{"formula": "pyrite-type MnTe₂", "experimental value": "a = 6.94 Å (cP12)", "xc": "r2SCAN+D4", "unit cell dimension a [angstrom]": 6.908}
{"formula": "Heusler Co₂TiGa", "experimental value": "a = 5.85 Å", "xc": "BLYP", "unit cell dimension a [angstrom]": 5.912}
{"formula": "ErPt2", "sg": "Fd-3m", "experimental value": "a = 7.575 Å (diffraction)", "xc": "HSE06 hybrid DFT", "unit cell dimension a [angstrom]": 7.594}
{"formula": "hauerite (MnS2)", "sg": "Pa-3", "experimental value": "a = 6.101 Å (pyrite, 301 K, X-ray diffraction)", "xc": "revPBE", "unit cell dimension a [angstrom]": 6.087}
{"formula": "B2 TiCo", "sg": "Pm-3m", "experimental value": "a = 3 Å (cP2)", "xc": "r2SCAN+D3", "unit cell dimension a [angstrom]": 2.969}
{"formula": "FeB-type MnB", "sg": "Pnma", "experimental value": "a = 5.539, b = 2.962, c = 4.127 Å (single crystal, 295 K, single-crystal X-ray diffraction, on the paper's own axes)", "xc": "LAK", "unit cell dimension a [angstrom]": 5.671, "b-axis lattice constant [angstrom]": 2.954, "c lattice constant [angstrom]": 4.190}
{"formula": "ZnSeO₃", "sg": "No. 61", "experimental value": "a = 6.225, b = 11.976, c = 7.188 Å (diffraction, on the paper's own axes)", "xc": "revPBE+D3", "unit cell dimension a [angstrom]": 6.249, "b-axis lattice constant [angstrom]": 12.133, "c lattice constant [angstrom]": 7.108}
{"formula": "NiTa2O6", "sg": "P42/mnm", "experimental value": "a = 4.722, c = 9.15 Å (diffraction)", "xc": "revTPSS", "unit cell dimension a [angstrom]": 4.750, "c lattice constant [angstrom]": 9.061}
{"formula": "GdRh", "sg": "Pm-3m", "experimental value": "a = 3.44 Å (CsCl type)", "xc": "DFT (PBE)", "unit cell dimension a [angstrom]": 3.464}
{"formula": "CsInCl3", "sg": "I4/m", "xc": "MS2", "unit cell dimension a [angstrom]": 17.088, "c lattice constant [angstrom]": 11.082}
{"formula": "LiAlO2", "sg": "P41212", "experimental value": "a = 5.169, c = 6.268 Å (γ)", "xc": "RPBE", "unit cell dimension a [angstrom]": 5.283, "c lattice constant [angstrom]": 6.364}
{"formula": "CdI2-type MnI₂", "experimental value": "a = 4.16 Å", "xc": "HSEsol", "unit cell dimension a [angstrom]": 4.105, "c lattice constant [angstrom]": 7.020}
{"formula": "C15 CePt₂", "experimental value": "a = 7.723 Å (C15 Cu2Mg type)", "xc": "r2SCAN0", "unit cell dimension a [angstrom]": 7.747}
{"formula": "LiI", "sg": "Fm-3m", "experimental value": "a = 6 Å (rock salt, X-ray diffraction)", "xc": "RPBE", "unit cell dimension a [angstrom]": 6.143}
{"formula": "monoclinic GaTe", "sg": "No. 12", "experimental value": "a = 17.404, b = 4.077, c = 10.456 Å (on the paper's own axes)", "xc": "BLYP", "remark": "it relaxed far from the starting structure", "unit cell dimension a [angstrom]": 28.088, "b-axis lattice constant [angstrom]": 4.263, "c lattice constant [angstrom]": 15.289, "β [degrees]": 130.51}
{"formula": "NaCl-type GdN", "experimental value": "a = 4.98 Å (rocksalt)", "xc": "optB86b-vdW", "unit cell dimension a [angstrom]": 4.957}
{"formula": "Cs₂AgF₄", "sg": "No. 64", "xc": "r2SCANh", "unit cell dimension a [angstrom]": 14.251, "b-axis lattice constant [angstrom]": 6.461, "c lattice constant [angstrom]": 6.461}
{"formula": "BaAl4Se7", "sg": "Pc", "xc": "B3LYP", "unit cell dimension a [angstrom]": 7.789, "b-axis lattice constant [angstrom]": 6.729, "c lattice constant [angstrom]": 15.221, "β [degrees]": 120.62}
{"formula": "X2 phase Y₂SiO₅", "experimental value": "a = 14.406, b = 6.728, c = 10.421 Å (diffraction, on the paper's own axes)", "xc": "r2SCAN meta-GGA", "unit cell dimension a [angstrom]": 14.434, "b-axis lattice constant [angstrom]": 6.736, "c lattice constant [angstrom]": 10.424, "β [degrees]": 122.21}
{"formula": "celestine (SrSO₄)", "sg": "No. 62", "experimental value": "a = 8.36, b = 5.352, c = 6.858 Å (diffraction, on the paper's own axes)", "xc": "SCAN", "unit cell dimension a [angstrom]": 8.312, "b-axis lattice constant [angstrom]": 5.319, "c lattice constant [angstrom]": 6.850}
{"formula": "alpha-quartz GeO₂", "sg": "No. 152", "experimental value": "a = 4.984, c = 5.648 Å (α-quartz type)", "xc": "PBE0", "unit cell dimension a [angstrom]": 5.064, "c lattice constant [angstrom]": 5.698}
{"formula": "Rh₂TiSn", "sg": "No. 139", "xc": "DFT (PBEsol)", "unit cell dimension a [angstrom]": 4.086, "c lattice constant [angstrom]": 7.311}
{"formula": "Ba₆BiB₃S₁₂", "sg": "No. 14", "xc": "vdW-DF2", "unit cell dimension a [angstrom]": 13.304, "b-axis lattice constant [angstrom]": 21.652, "c lattice constant [angstrom]": 8.729, "β [degrees]": 102.15}
{"formula": "CdP₄", "sg": "No. 14", "experimental value": "a = 5.27, b = 5.19, c = 7.66 Å (X-ray diffraction, on the paper's own axes)", "xc": "HSE06 hybrid DFT", "unit cell dimension a [angstrom]": 5.291, "b-axis lattice constant [angstrom]": 5.173, "c lattice constant [angstrom]": 7.639, "β [degrees]": 99.23}